Lattice constant c: theory against experiment

### BiSbTeSe2 (R3m)
| source | value | notes |
|---|---|---|
| r2SCAN | 30.69 Å | calculated |
| LDA | 28.47 Å | calculated |
| PBE | 31.28 Å | calculated |
| measured | 29.41 Å | powder XRD of crushed crystals |

### EuGa4 (I4/mmm)
| source | value | notes |
|---|---|---|
| PBEsol | 10.44 Å | calculated |
| PBE | 10.62 Å | calculated |
| measured | 10.72 Å | diffraction |
| measured | 10.661 Å | BaAl4-type tetragonal, 300 K, powder XRD |
| measured | 10.63 Å | BaAl4-type tetragonal, single crystal, 4.5 K, single-crystal TOF neutron diffraction |

### Ti2Te2P (R-3m)
| source | value | notes |
|---|---|---|
| PBE+D3(BJ) | 27.71 Å | calculated |
| r²SCAN+D3(BJ) | 28.69 Å | calculated |
| measured | 28.488 Å | 3R-Ta2CS2 type, hexagonal setting, powder X-ray diffraction |

### NdZnSbO (P4/nmm)
| source | value | notes |
|---|---|---|
| LDA | 9.326 Å | calculated |
| measured | 9.45 Å | powder, 293 K, X-ray diffraction |
| measured | 9.454 Å | ZrCuSiAs type, tetragonal, 300 K, X-ray diffraction |

### PtTl2 (I4/mcm)
| source | value | notes |
|---|---|---|
| r2SCAN | 5.619 Å | calculated |
| PBE | 5.658 Å | calculated |
| measured | 5.563 Å | CuAl2 type |

### scheelite-type CeVO4
| source | value | notes |
|---|---|---|
| PBEsol | 11.41 Å | calculated |
| measured | 11.848 Å | X-ray diffraction |

### Y3Ag2Al7 (R-3m)
| source | value | notes |
|---|---|---|
| r2SCAN | 26.23 Å | calculated |
| measured | 26.256 Å | polycrystal, powder XRD |

### ilmenite-type LiAsO3
| source | value | notes |
|---|---|---|
| LDA | 13.89 Å | calculated |
| PBE | 14.49 Å | calculated |
| r2SCAN | 14.12 Å | calculated |
| measured | 14.21 Å | trigonal |

### LaPdP (P63/mmc)
| source | value | notes |
|---|---|---|
| PBEsol | 7.915 Å | calculated |
| r2SCAN | 7.991 Å | calculated |
| measured | 7.909 Å | Ni2In type |

### HoTiGe (P4/nmm)
| source | value | notes |
|---|---|---|
| PBEsol | 7.602 Å | calculated |
| measured | 7.568 Å | diffraction |

### BeO (P42/mnm)
| source | value | notes |
|---|---|---|
| PBEsol | 2.69 Å | calculated |
| PBE | 2.701 Å | calculated |
| HSE06 | 2.678 Å | calculated |
| measured | 2.74 Å | tetragonal, rutile-like, high-temperature phase, above 2050-2150 C |
| measured | 2.47 Å | diffraction |

### Ce3TaO6Cl3 (P63/m)
| source | value | notes |
|---|---|---|
| PBEsol | 5.337 Å | calculated |
| measured | 5.356 Å | diffraction |

### NaH3ZnO3 (P42bc)
| source | value | notes |
|---|---|---|
| HSE06 | 5.409 Å | calculated |
| measured | 5.33 Å | X-ray structure analysis |
| measured | 5.308 Å | 190 K |

### TiAl3-type Pd3In (I4/mmm)
| source | value | notes |
|---|---|---|
| r2SCAN | 7.522 Å | calculated |
| PBEsol | 7.5 Å | calculated |
| measured | 7.476 Å | - |

### Hf5ZnSb3 (P63/mcm)
| source | value | notes |
|---|---|---|
| r2SCAN | 5.74 Å | calculated |
| measured | 5.747 Å | Hf5Sn3Cu type |

### h-LuFeO3 (P63cm)
| source | value | notes |
|---|---|---|
| PBE | 11.39 Å | calculated |
| measured | 11.634 Å | hexagonal |